DFT results

HSE06@PBE gives the ordered AgI0.5Br0.5(1 0 0) surface (P4/nmm, no. 129) (8.6 Å thin film) an EA of 4.07 eV.

PET-OMat-S (machine-learned potential) gives Cd3MnZn2O6 (Cm) a G_Hill of 24.69 GPa, an aggregate Young's modulus Y (VRH) of 68.62 GPa, a highest Γ-point phonon frequency of the simulation cell of 487.1 1/cm, an excess enthalpy over a mechanical mixture of Cm CdZnO2 and Cm CdMnO2 of -5.347 meV per atom, a Poisson's ratio (Voigt–Reuss–Hill average) of 0.390 and a longitudinal wave velocity of the polycrystalline aggregate of 4.871 km s⁻¹.

PBE predicts that a Ge atom occupying an Al lattice site (Ge_{Al}) (next to 8 Al, 2 Nb and 2 Ta) in ordered Ta0.5Nb0.5Al3 (C2/m, no. 12) (8.33% Ge doping) has a unit cell dimension a of 9.454 Å, a b of 3.853 Å, a lattice constant c of 7.697 Å, an average distance from the dopant site to its 12 nearest neighbors of 2.834 Å and a volume change per atom of 0.202 %.

PBE gives the MnNbP2(10-10) surface (P-3m1, no. 164) (11.5 Å thin film) a surface formation energy of 1.39 J/m^2.

HSE06@PBE gives a neutral vacancy on the Se sublattice (V_{Se}) in ordered GaSe0.25S0.75 (Imm2, no. 44) (supercell of 32 atoms) a calculated maximum gap around the Fermi energy of 0.998 eV and a calculated HOMO-LUMO gap of 0.998 eV.

PET-OMat-S (machine-learned potential) predicts that the Li2Zn(11-20) surface (R3m, no. 160) (7.1 Å thin film) has a surface formation energy of 0.48 J/m^2.

GLLB-SC gives SrPb2F6 (P-3m1) a hole effective mass (harmonic mean over directions) of 5.561 mₑ.

PBE gives a slab cut parallel to the (010) plane of CoTe2 (approximately 9 Å thick) a magnetic moment of 0.02 Bohr magnetons per atom.

HSEsol gives monoclinic Cu2GeS3 a calculated energy band gap of 1.21 eV. In the lab, it shows a band gap of 1.59 eV (exciton photoluminescence).

LDA gives the PbCl2-type CaF2(0 1 0) surface (7.1 Å thin film) a valence band maximum below the vacuum level of 7.95 eV. As measured, CaF2 (Fm-3m) has an ionisation energy of 11.96 eV (printed as work function, Fermi energy plus half the gap).

LDA gives a nanosheet of Ti3TeS2Se3 a N(E) within ~0.4 eV of EF of 0.329 states/eV per atom.

r2SCAN predicts that Al substituting for Sn in MoSn3S8 (R-3m) (1 in 6) (remark: doubtful) has a N(E) within ~0.4 eV of EF of 0.398 states/eV per atom.